Calculated properties

Q: What does r²SCANh give for monoclinic Cu2SiSe3 [#9]?
A: The static k value is 10.4.

Task: estimate the HSE result for monoclinic AcAlN2 [#14].
Answer: calculated direct band gap 3.60 eV, calculated E_gap with SO coupling 3.57 eV, theoretical density 7.53 g/cm^3 and energy above the lowest-energy combination of other phases 53 meV atom⁻¹

Q: What does r²SCAN+U, with HSE06's ε∞ give for tetragonal TaMoO4 [#109]?
A: The static k value is 26.8.

Q: What does HSE give for WSeS [P-3m1]?
A: The calculated E_gap is 1.18 eV.
As measured, WSeS (P3m1) has an optical gap of 1.89 eV (film, 1 layer, 4 K, reflectance contrast and photoluminescence).

Q: What does r²SCAN give for orthorhombic NiSi3P4 [#31]?
A: The heat of formation is -0.29 eV atom⁻¹.

Q: What does GGA-PBEsol give for monoclinic La2Si2ON4 [#4]?
A: The heat of formation is -1.76 eV atom⁻¹.

Task: estimate the r²SCAN result for tetragonal WTc3(1 0 1) surface [#131].
Answer: E_surf 3.04 J m-2

Q: What does a photodiode's simulation (drift-diffusion, with HSE06's gap and carriers and r²SCAN+rVV10's spectrum) give for trigonal Te4Se [#152] (wavelength: 940, thickness: 600, diameter: 5, bias: 1.2, gap: HSE06, bands: hse06)?
A: The PD bandwidth is 59.72 GHz, the quantum efficiency at a wavelength of 940 nm is 100 %, the efficiency-bandwidth product is 59.72 GHz and the photodiode saturation current density is 18254.2 A/cm².

Task: estimate the r²SCAN result for the (032) surface of Mg2GaSbN4 [Pc].
Answer: E_surf 1.58 J m-2

Task: estimate the r²SCAN result for monoclinic YWN3 [#15].
Answer: theoretical density 6.90 g/cm^3, energy above the lowest-energy combination of other phases 14 meV atom⁻¹ and atomisation energy per atom 6.50 eV atom⁻¹

Q: What does r²SCAN give for PbSb2O6-type CaSb2O6 [#162] (temperature: 300, carriers: electrons, doping: 19)?
A: The longitudinal elastic modulus (AMSET input) is 185 GPa.

Task: estimate the r²SCAN result for cubic PtSi2 [#225].
Answer: heat of formation -0.43 eV atom⁻¹

Task: estimate the r²SCAN result for monoclinic Ti3TaFe2NiIrAs4 [#8].
Answer: heat of formation -0.69 eV atom⁻¹

Task: estimate the AMSET without the carriers' screening of phonons (r²SCAN's bands fitted to HSE06's, with spin-orbit coupling) result for rhombohedral ordered Mg0.5Cd0.5Te2 [#148] (temperature: 900, bands: hse06, carriers: electrons, doping: 19).
Answer: S (AMSET, n_e = 10¹⁹ cm⁻³, T = 900 K) -479 μV/K, (S²σ)_max (n-type, T = 900 K, AMSET) 7.2 μW/(cm K²), AMSET-calculated best-axis power factor (PF) at 900 K, maximized over electron concentration 7.4 μW/(cm K²), AMSET peak σS² along the most favourable axis divided by σS² along the least favourable axis at equal n-type doping and 900 K 1.1 and maximum n-type thermoelectric figure of merit at 900 K for an assumed κ_L 0.58

Task: estimate the r²SCAN result for tetragonal TiCu2H3 [#129].
Answer: heat of formation -0.18 eV atom⁻¹

Q: What does r²SCAN give for monoclinic ZnMn4FeN6(2 0 1) surface [#12]?
A: The E_surf is 1.26 J m-2.